DFT results

1. RbKAuSb (#11), substitutional cesium on the rubidium site, 1 in 8: DFT-PBEsol calculated widest gap in the density of states around EF 0.875 eV, calculated gap between the highest occupied and lowest unoccupied levels 0.875 eV
2. CaMg₂AsBi (#156): N12 calculated widest gap in the density of states around EF 0.204 eV, calculated gap between the highest occupied and lowest unoccupied levels 0.204 eV
3. Sc₂MnS₄ (#141), substitutional yttrium on the scandium site, 1 in 8: DFT-PBEsol (remark: not the ground state) calculated widest gap in the density of states around EF 0.392 eV, calculated gap between the highest occupied and lowest unoccupied levels 0.392 eV
4. BiInS₃ (#62), substitutional arsenic on the bismuth site, 1 in 8: vdW-DF-cx calculated widest gap in the density of states around EF 1.456 eV, calculated gap between the highest occupied and lowest unoccupied levels 1.456 eV [experiment: BiInS3 (Pnma): band gap = 1.3 eV (film, 500 nm, optical absorption)]
5. ScInTe₃ (#9), substitutional lutetium on the scandium site, 1 in 6: PBE0 calculated widest gap in the density of states around EF 1.804 eV, calculated gap between the highest occupied and lowest unoccupied levels 1.804 eV
6. HfTi₂Pt₄Sb₄ (#121): BEEF-vdW calculated widest gap in the density of states around EF 0.802 eV, calculated gap between the highest occupied and lowest unoccupied levels 0.802 eV
7. La2ZnPtO6 (C2/m), Al substituting for Zn, 1 in 4: r2SCANh calculated widest gap in the density of states around EF 1.579 eV, calculated gap between the highest occupied and lowest unoccupied levels 0.113 eV, total magnetization of the cell 1 Bohr magnetons, highest spin magnetic moment among all atomic sites 0.307 Bohr magnetons
8. In5Ga3Se7S (P1): B1WC calculated widest gap in the density of states around EF 1.348 eV, calculated gap between the highest occupied and lowest unoccupied levels 1.348 eV